Simulation summary

With DFT-r2SCAN, we obtain for Mg2Te3O8 in C2/c a volume per atom of 14.6 Å³/atom. Calculations on GaKTe2 in I-42d with DFT-r2SCAN yield a volume per atom of 36.4 Å³/atom. With r²SCAN+rVV10, we obtain for white P in P-1 a volume per atom of 26.1 Å³/atom. Experimentally, P (P-1) has a volume of 26.47 Å³/atom (158 K, diffraction). Calculations on Cu3SbSe4 in I-42m with r²SCAN+rVV10 yield a volume per atom of 22.3 Å³/atom. In the lab, Cu3SbSe4 (I-42m) shows a volume of 22.59 Å³/atom (diffraction). Calculations on TaZr4N4 in I4/m with DFT-r2SCAN yield a volume per atom of 12.9 Å³/atom. With DFT-r2SCAN, we obtain for BaMg2Ge2 in I4/mmm a volume per atom of 24.7 Å³/atom. When it is measured, the volume is 24.71 Å³/atom (diffraction). With DFT-r2SCAN, we obtain for Sc7Ni2Te2 in Imm2 a volume per atom of 21.5 Å³/atom. Calculations on TiGe2O6 in P42/mnm with r²SCAN+U+rVV10 yield a volume per atom of 9.7 Å³/atom. Calculations on RuSb12O20 in I23 with DFT-r2SCAN yield a volume per atom of 15.2 Å³/atom. Calculations on Zr7Sr2O16 in R-3 with PBE0 yield a volume per atom of 12.7 Å³/atom. With DFT-r2SCAN, we obtain for Ti4ScN4 in I4/m a volume per atom of 10.9 Å³/atom. With r²SCAN+rVV10, we obtain for NiSc2As in P21/m a volume per atom of 17.6 Å³/atom. With DFT-r2SCAN, we obtain for AlInZnTe4 in I-4 a volume per atom of 32.6 Å³/atom. Calculations on PrTl3S3 in P21/m with DFT-HSE06 yield a volume per atom of 32.5 Å³/atom. Calculations on Zr6RaO13 in P-1 with r²SCANh yield a volume per atom of 14.0 Å³/atom. Calculations on Ti5Al2N3 in R-3m with DFT-r2SCAN yield a volume per atom of 12.3 Å³/atom. Calculations on BiLaSb in Cmce with r²SCAN+rVV10 yield a volume per atom of 31.9 Å³/atom. With DFT-r2SCAN, we obtain for MoHfSb4 in Cm a volume per atom of 23.1 Å³/atom. Calculations on Ta3Ti5Ra3LiO21 in Cmc21 with DFT-r2SCAN yield a volume per atom of 12.9 Å³/atom. With r²SCAN+rVV10, we obtain for Mg3SeS2 in Cc a volume per atom of 23.6 Å³/atom. With rev-vdW-DF2, we obtain for 2H-NbSe2 a volume per atom of 22.1 Å³/atom. As measured, NbSe2 (P63/mmc) has a volume of 21.44 Å³/atom (diffraction). With DFT-r2SCAN, we obtain for Zn4TeSe2S in I-42m a volume per atom of 23.2 Å³/atom. With DFT-r2SCAN, we obtain for Co3Zn2O8 in P63mc a volume per atom of 9.8 Å³/atom. With DFT-r2SCAN, we obtain for In2HgCu2S5 in C2 a volume per atom of 22.1 Å³/atom.